Q: What does DFT-LDA give for BaAu₂ (space group P6/mmm) (remark: doubtful)?
A: The mean Fermi speed is 6.864 10⁵ m/s.

Task: estimate the WC result for NaLaSn₂O₆ (space group P4/mmm).
Answer: theoretical band gap Eg 1.63 eV

Experimentally, ZrRuSi (P-62m) has a volume of 15.78 Å³/atom (diffraction).
Task: estimate the BEEF-vdW result for ZrRuSi (space group Pnma).
Answer: cell volume per atom 16.3 Å^3/atom

Task: estimate the DFT (r2SCAN) result for Au₄Ga₃Bi₃ (space group P3m1) (+1% biaxial strain parallel to (0001)).
Answer: theoretical band gap Eg 0.00 eV